Q: What does GGA-PBEsol give for a (110) surface slab of Hf$_{3}$RuZn$_{2}$ (thickness ≈ 9 Å, Os substituted for the outermost Ru)?
A: The mean distance to the nearest neighbour is 2.736 Å, the height between the outermost atoms is 7.023 Å and the distance from a replaced site to the nearest atom of the rest of the film is 2.631 Å.

Q: What does HSE06 give for the TlFeBr$_{4}$(001) surface (space group Pnna, No. 52) (5.1 Å thin film) (remark: not the ground state)?
A: The mean distance to the nearest neighbour is 2.502 Å, the distance between the film's outermost nuclei is 4.028 Å and the shortest distance between two atoms is 2.345 Å.

Q: What does HSE03 give for neutral antisite Ta on the Hf sublattice in HfTa$_{5}$C$_{6}$ (space group P$\bar{3}$m1, No. 164) (48 atoms per supercell)?
A: The density of states within about 0.4 eV of the Fermi level is 0.262 states/eV per atom.

Task: estimate the GGA-PBEsol result for Si-site Ru in hexagonal YSi$_{2}$ (on 1 of 16 sublattice sites).
Answer: substitution energy -1.75 eV

Q: What does r²SCAN give for the rocksalt CdO(001) surface (11.8 Å thin film)?
A: The mean distance to the nearest neighbour is 2.357 Å, the distance between the film's outermost nuclei is 9.467 Å and the shortest distance between two atoms is 2.350 Å.

Task: estimate the HSE06+D3(BJ) result for As-site Si (3-fold site) in As$_{4}$Se$_{3}$ (space group R$\bar{3}$m, No. 166) (on 1 of 28 sublattice sites) (remark: doubtful).
Answer: net spin moment of the cell 0.000 μB and largest spin moment on one atom 0.000 μB

Q: What does HSE06+D3 give for a sheet of BiSbS3 (space group C2/m) (1 layer)?
A: The calculated smallest direct gap is 2.086 eV.

Task: estimate the r²SCAN result for the anti-CdCl2-type Cs$_{2}$O(11$\bar{2}$0) surface (space group R$\bar{3}$m, No. 166) (10.3 Å thin film).
Answer: calculated smallest direct gap 1.145 eV
Experiment gives bulk Cs2O (R-3m) a smallest direct gap of 2.2 eV (powder, 4.2 K, optical absorption).

Task: estimate the PET-OMat-S (machine-learned potential) result for a neutral Ag vacancy (site 1 of 3) in Ag$_{5}$Al$_{3}$ (space group C2/m, No. 12) (24-atom cell, Ag-rich growth conditions).
Answer: formation energy 0.61 eV

Q: What does PBEsol+DMFT give for Fe-site Mn in CaFeSbO$_{5}$ (space group C2/c, No. 15) (on 1 of 4 sublattice sites)?
A: The largest lasting moment of a d shell in the paramagnet is 4.671 μB and the largest instantaneous moment of a d shell is 4.702 μB.

Q: What does TM give for Nb$_{5}$Si$_{3}$ (space group Fmmm, No. 69)?
A: The density of states within about 0.4 eV of the Fermi level is 0.424 states/eV per atom.

Task: estimate the HISS+SOC result for a (010) surface slab of Ba$_{2}$PtAuAl$_{4}$ (slab thickness of about 8 Å, indexed in the ordered cell, Al atoms nearest the surface replaced with In) (remark: doubtful: this k-mesh is coarse for a metal).
Answer: work function 3.77 eV

Q: What does r²SCAN give for the SrMg$_{3}$La$_{2}$(110) surface (space group P4/mmm, No. 123) (5.6 Å thin film)?
A: The surface energy is 0.70 J/m2.

Task: estimate the HISS+SOC result for the (11-20) surface of Hf2S (space group P-3m1) (6.8 Å film).
Answer: calculated band gap 0.00 eV

Q: What does GGA-PBEsol give for PbCdZn$_{2}$Se$_{4}$ (space group I$\bar{4}$, No. 82)?
A: The lowest optical phonon at the zone centre (negative if imaginary) is 35.94 cm⁻¹.

Q: What does rVV10 give for Mo-site vanadium (site 2 of 3) in WMo$_{3}$S$_{2}$Se$_{6}$ (space group Pmm2, No. 25) (on 1 of 6 sublattice sites)?
A: The calculated widest gap near the Fermi level is 0.582 eV and the calculated gap between filled and empty levels is 0.000 eV.

Task: estimate the LDA result for a neutral S-on-Sn antisite in SnSTe (space group I41md) (24-atom cell, from the pure elements) (remark: doubtful: it includes the strain energy of another functional's geometry).
Answer: formation energy 1.34 eV

Q: What does GGA-PBEsol give for La$_{2}$Pt$_{4}$AuSn$_{3}$ (space group P$\bar{4}$m2, No. 115)?
A: The density of states within about 0.4 eV of the Fermi level is 0.600 states/eV per atom.

Q: What does SevenNet-0 (machine-learned potential) give for RbAgGaF$_{6}$ (space group C2, No. 5) (remark: doubtful)?
A: The volume is 18.6 Å³/atom.

Task: estimate the EV93 result for Ag3TaSe2Te2 (space group Cmm2).
Answer: calculated widest gap near the Fermi level 1.449 eV and calculated gap between filled and empty levels 1.449 eV

Task: estimate the HISS result for the NaAlH$_{4}$(101) surface (space group I4$_{1}$/a, No. 88) (4.5 Å thin film).
Answer: ionization energy 7.73 eV

Q: What does vdW-DF3-opt1 give for the TaNb$_{5}$Mo$_{6}$(001) surface (space group Immm, No. 71) (6.8 Å thin film)?
A: The calculated band gap is 0.00 eV.

Task: estimate the GGA-PBEsol result for the Fe$_{3}$PtNi$_{2}$(100) surface (space group Cmmm, No. 65) (7.2 Å thin film).
Answer: density of states within about 0.2 eV of the Fermi level 1.033 states/eV per atom, spin polarisation near the Fermi level -68.63 % and largest spin moment on one atom 3.006 μB

Task: estimate the optPBE-vdW result for the CuAuO$_{2}$(10$\bar{1}$0) surface (space group P6$_{3}$/mmc, No. 194) (10.3 Å thin film).
Answer: work function 6.08 eV